Computed values

According to DFT-PBEsol, scheelite-type SrWO4 has an average volume per atom of 14.5 Å³ per atom.
At the DFT-PBEsol level, SrBaRu2O6 (P4/mmm) shows an average volume per atom of 12.3 Å³ per atom.
According to DFT (r2SCAN), B2 ZrRh has an average volume per atom of 17.7 Å³ per atom. Measurements on it find a volume of 17.24 Å³/atom (diffraction).
According to revPBE, R8 Si has an average volume per atom of 18.4 Å³ per atom. As measured, Si (Fd-3m) has a volume of 20.02 Å³/atom (diffraction).
According to DFT-PBE, ZnHgSeTe (Pmm2, orthorhombic) (under biaxial strain of -1% in the (100) plane) has an average volume per atom of 29.6 Å³ per atom.
At the DFT-PBEsol level, HgZn3S2Te2 (P3m1, trigonal) shows an average volume per atom of 24.9 Å³ per atom.
At the CHGNet 0.3.0+D3(BJ) (machine-learned potential) level, AlNbO4 (P-4m2, tetragonal) (at a pressure of 5 GPa) shows an average volume per atom of 9.7 Å³ per atom.
According to MACE-MPA-0 (machine-learned potential), Y2GeSiO7 (Cm, monoclinic) (under biaxial strain of -0.75% in the (010) plane) has an average volume per atom of 13.9 Å³ per atom.
At the DFT-PBE level, Al3InAs4 (P-43m, cubic) shows an average volume per atom of 24.9 Å³ per atom.
At the DFT-PBE level, GeO2 (I4_1/amd, tetragonal) shows an average volume per atom of 10.9 Å³ per atom. Experiment gives GeO2 (P42/mnm) a volume of 9.23 Å³/atom (diffraction).
At the r²SCAN+rVV10 level, CdI2-type HfSe2 shows an average volume per atom of 25.2 Å³ per atom.
According to PBE+U, ScFeF5 (Cmcm, orthorhombic) has an average volume per atom of 14.8 Å³ per atom.